When CuAs2O4 (space group P42/mbc) (+0.75% biaxial strain in the (110) plane) is calculated with PET-OMat-S+D3(BJ) (machine-learned potential), the cell volume per atom is 15.2 Å3/atom. Experimentally, unstrained CuAs2O4 (P42/mbc) has a volume of 14.69 Å³/atom (diffraction).
We ran BLYP on hexagonal TiB2 (under uniaxial strain of +3.6% in the [11-20] direction) and found that its cell volume per atom is 9.0 Å3/atom. When unstrained TiB2 (P6/mmm) is measured, the volume is 8.55 Å³/atom (diffraction).
We ran r2SCAN+SOC on Np (space group P4/nmm) and found that its cell volume per atom is 18.2 Å3/atom. When Np (Pnma) is measured, the volume is 19.22 Å³/atom (diffraction).
When Ti3SiC (space group Pm-3m) is calculated with PBEsol, the cell volume per atom is 13.6 Å3/atom.
When VMgI4 (space group P2/m) is calculated with rev-vdW-DF2, the cell volume per atom is 32.7 Å3/atom.
When CaAg2GeS4 (space group I-42m) is calculated with PET-MAD-S 1.6 (machine-learned potential), the cell volume per atom is 21.7 Å3/atom.
We ran r2SCAN on AgCu2Ga (space group P4/mmm) and found that its cell volume per atom is 13.8 Å3/atom.
When Ag2Ba (space group Cmmm) is calculated with r2SCAN, the cell volume per atom is 29.7 Å3/atom. As measured, Ag2Ba (Imma) has a volume of 28.16 Å³/atom (diffraction).